Simulation summary

Formula; Space group; Case; measured; Theory; Remark; Result
Si2 Te1; Cmcm; -; -; vdW-DF-cx; -; "mass density 4.02 g cm⁻³; energy above the lowest-energy combination of other phases 43 meV atom⁻¹; N(EF) 0.19 per eV per atom"
Ag3 Cu5; P4/mmm; -; -; r2SCAN meta-GGA; -; formation energy per atom 0.05 eV atom⁻¹
Fe1 K1 Mo2 O8 (001); C2/c; -; -; r2SCAN+U; -; energy of adsorption Ead of H bound to an anion -0.06 eV
Tm3Al4; Immm; -; -; r2SCAN meta-GGA; -; bulk modulus 75 GPa
LiPrP; P4/nmm; (001) surface; -; r2SCAN meta-GGA; -; r2SCAN energy change on adsorption of CH4 without dissociation -0.09 eV
In2 La1 Pd4; I4/mmm; -; -; r2SCAN meta-GGA; -; average volume per atom 19.3 Å^3/atom
As3 Ge1 In1 Zn1; I-42d; -; -; r2SCAN meta-GGA; -; formation energy per atom -0.26 eV atom⁻¹
Al1 Fe6 Ga2; C2/m; -; -; r2SCAN meta-GGA; -; formation energy per atom -0.13 eV atom⁻¹
TlO(OH); Pmn21; -; -; HSE06 hybrid DFT; -; calculated band gap Eg 1.17 eV
Cd2 S1 Se2 Zn1; Cmc2_1; native Cd interstitial; -; r2SCAN+rVV10; -; ΔM_tot of the cell on adding one Cd atom 0.00 μB
Cr6 O11; P-1; -; -; r2SCAN+U; -; formation energy per atom -2.15 eV atom⁻¹
Ge2 S1 Se1; Pmc2_1; -; -; r2SCAN+D4; -; "energy per unit area required to peel a layer from the bulk 27.1 meV/Å^2; isolated-layer ionization energy IE (work function if metallic) 5.279 eV; areal magnetization of an isolated monolayer 0 μB per nm²; calculated monolayer Eg,dir − Eg 0.07 eV; calculated bulk-to-monolayer band-gap widening 0.66 eV"
Ni1 O6 Si2 Zn1; C2/c; -; -; HSE06 hybrid DFT; the magnetic order is undecided; net spin moment 0.00 Bohr magnetons per atom
half-Heusler TiPdSn; F-43m; -; -; HSE06 hybrid DFT; -; calculated band gap Eg 0.74 eV
TiNiSi-type LaPtSn; Pnma; (100) surface; -; r2SCAN+rVV10; -; γ_surf 1.28 J/m²
Ge2 O6 Sn1; C2; -; -; r2SCAN meta-GGA; -; average volume per atom 14.7 Å^3/atom
hexagonal tricobalt nitride; -; single aluminum impurity atom; -; r2SCAN meta-GGA; -; "Al solution enthalpy -0.83 eV; Al dissolution enthalpy under solute-saturated conditions 2.43 eV; ΔV per Al atom 1.3 Å3"
Ca2 Mn3 O8 (100); C2/m; -; -; r2SCAN meta-GGA; -; γ_surf 1.14 J/m²
OsMo7S16; Amm2; -; -; r2SCAN+rVV10; -; formation energy per atom -0.85 eV atom⁻¹
Al2 Ge2 O7; C2/c; neutral missing O atom; -; HSE06 hybrid DFT; -; M_tot(with vacancy) − M_tot(pristine) 0.00 μB
Br6 Cs1 V2; P-31m; -; -; r2SCAN+rVV10; the magnetic order is undecided; net spin moment 0.56 Bohr magnetons per atom
MgV2O5; Cmcm; element: O, face: (0 1 0); -; r2SCAN+U; -; E_f(V_O) at the surface 3.41 eV
BaS3; P-421m; -; BaS3 (P-421m): band gap 2.51 eV (nanostructure, diffuse reflectance); evGW0; -; calculated band gap Eg 3.24 eV
As2 Cu2 Sr1; I4/mmm; -; -; r2SCAN+rVV10; -; lowest antisite pair formation energy 1.72 eV
Na1 S2 Sc1; R-3m; -; -; r2SCAN meta-GGA; -; formation energy per atom -2.03 eV atom⁻¹
Ti2Sn3O10; Cmm2; (110) surface; -; r2SCAN meta-GGA; -; γ_surf 1.23 J/m²
Cl4 K2 Mg1; I4/mmm; -; -; r2SCAN meta-GGA; -; average volume per atom 27.2 Å^3/atom
Be4 O7 Te1; F-43m; -; -; r2SCAN meta-GGA; -; "self-trapped hole level depth 1.93 eV; stabilisation energy of the self-trapped hole relative to the delocalised hole 0.66 eV"
Cd7 Mg16 Pb1 Se16 Te8 (11-1); Pm; -; -; r2SCAN meta-GGA; -; γ_surf 0.36 J/m²
B2 Co1 Mn2; Cmmm; -; -; r2SCAN meta-GGA; -; average volume per atom 9.2 Å^3/atom
Cd1 S4 Zn3; P-43m; -; -; r2SCAN+rVV10; -; "mass density 4.39 g cm⁻³; energy above the lowest-energy combination of other phases 17 meV atom⁻¹; cohesion energy 3.23 eV atom⁻¹"
InGaN2; I-42d; -; -; r2SCAN+rVV10; -; net spin moment 0.00 Bohr magnetons per atom